[HSE06] YScSi2O7 [C2], +2% uniaxial strain along [100], other dimensions held: calculated smallest direct gap = 6.688 eV
[PBE+U] Gd4Co3Ga16 [P4/mmm]: net moment = 0.0 μB/atom
[PBEsol+D3] LiO3Cl [P21/m] (remark: doubtful: it relaxed to a cell whose proportions differ from the given one's by over 8%): calculated band gap = 4.1 eV
[revTPSS] Hf2TiVN4 [P4mm], -1.2% uniaxial deformation along [100]: density of states within about 0.2 eV of the Fermi level = 0.491 states/eV per atom
[rVV10] Cd3Sn2MgO6 [P4mm], under an applied pressure of 3 GPa: change in volume = -8.454 %
[r2SCAN] Ba2LaCu3O7 [Pmmm], at 5 GPa: density of states within about 0.4 eV of the Fermi level = 0.271 states/eV per atom
[GW (G0W0 from PBE)] Janus SnSSe [P3m1]: calculated band gap = 1.3 eV; vs experimental value: SnSSe (alloy, P-3m1): band gap = 1.59 eV (nanostructure, diffuse reflectance)
[PBE] Mn2NiSi [I-4m2] (remark: doubtful: it includes the strain energy of another functional's geometry): energy of formation = -0.3 eV/atom
[PBE+D3(BJ)] HfZrBr3Cl3 [P31m], under an applied pressure of 0.5 GPa: lattice constant a = 6.493 Å, lattice constant c = 6.050 Å, density = 4.629 g/cm³, mean distance to the nearest neighbour = 2.572 Å, shortest distance from Hf to its first shell of neighbours = 2.512 Å, longest distance from Hf to its first shell of neighbours = 3.064 Å
[PET-OMat-S (machine-learned potential)] In3Ga2AlN6 [P3m1]: volume = 14 Å³/atom
[PBE] ZnSnO3 [R32]: lattice constant a = 5.346 Å, lattice constant c = 14.42 Å, density = 6.478 g/cm³, mean distance to the nearest neighbour = 2.056 Å, shortest distance from Zn to its first shell of neighbours = 2.050 Å, longest distance from Zn to its first shell of neighbours = 2.050 Å
[PBE] Cs2SnPbCl3Br3 [Pm], under an applied pressure of 4.5 GPa (remark: doubtful): shortest distance from Cl to its first shell of neighbours = 2.680 Å, longest distance from Cl to its first shell of neighbours = 2.824 Å
[PBEsol] 27R-SiC, +1% uniaxial deformation along [1-100]: mean electron mass = 0.39 m_e; vs experimental value: unstrained SiC (phase not stated): electron mass = 0.6 m_e
[PBEsol] GaTe, free-standing 2D crystal, isotropic in-plane strain of -1.2%: lowest optical phonon at the zone centre (negative if imaginary) = 45.01 cm⁻¹
[LDA] Lu3PbS4 [Pm-3m], at the lattice parameters of Lu3ScS4: density of states within about 0.2 eV of the Fermi level = 0.376 states/eV per atom
[r2SCAN+rVV10] BN [P-6m2], (0001)-plane biaxial strain: +4.5%, cell clamped out of plane (remark: doubtful): hole mass (harmonic mean over directions) = 1.015 m_e